First-principles data

orthorhombic HfTi2Rh2NiAl3 (Amm2); DFT (PBEsol); lowest ω_opt(Γ) (< 0 if imaginary): 114.0 1/cm
marcasite-type RuAs2 (Pnnm), +1% uniaxial strain along [001]; DFT (PBEsol); lowest ω_opt(Γ) (< 0 if imaginary): 128.6 1/cm; average κL at 300 K: 35.39 W m⁻¹ K⁻¹; mean phonon thermal conductivity κph at 300 K, excluding phonon-isotope scattering: 37.84 W m⁻¹ K⁻¹; vs experiment: unstrained RuAs2 (Pnnm): thermal conductivity = 16 W/(m K) (polycrystal, 295 K, laser flash)
tetragonal TiCoPtGa (I-4m2), at 8 GPa; hybrid DFT (HSE06); lowest ω_opt(Γ) (< 0 if imaginary): 154.3 1/cm
orthorhombic ScNiCu (Imma); DFT (PBEsol); lowest ω_opt(Γ) (< 0 if imaginary): 106.0 1/cm; λe-ph: 0.294; electron mean free path λ (300 K): 5.574 nm
MgLaIr2Ge2 (P-3m1); DFT (PBEsol); lowest ω_opt(Γ) (< 0 if imaginary): 81.38 1/cm; basal-plane resistivity due to electron-phonon scattering at 300 K: 28.74 micro-ohm cm; phonon-limited electrical resistivity ρc at 300 K: 41.86 micro-ohm cm; λe-ph: 0.593; electron mean free path λ (300 K): 4.350 nm
cubic IrCu2Al (F-43m); SevenNet-0 (machine-learned potential); lowest ω_opt(Γ) (< 0 if imaginary): 130.7 1/cm
orthorhombic HfSiC2 (Pmc21); DFT (PBEsol); lowest ω_opt(Γ) (< 0 if imaginary): 74.22 1/cm
trigonal ordered Sc0.5In0.25Al0.25N (P3m1), at 12 GPa; DFT (r2SCAN); lowest ω_opt(Γ) (< 0 if imaginary): 136.5 1/cm; average κL at 300 K: 27.93 W m⁻¹ K⁻¹; κ_lat ⊥ c at 300 K: 24.99 W m⁻¹ K⁻¹; lattice thermal conductivity parallel to c (300 K): 33.80 W m⁻¹ K⁻¹; mean phonon thermal conductivity κph at 300 K, excluding phonon-isotope scattering: 27.96 W m⁻¹ K⁻¹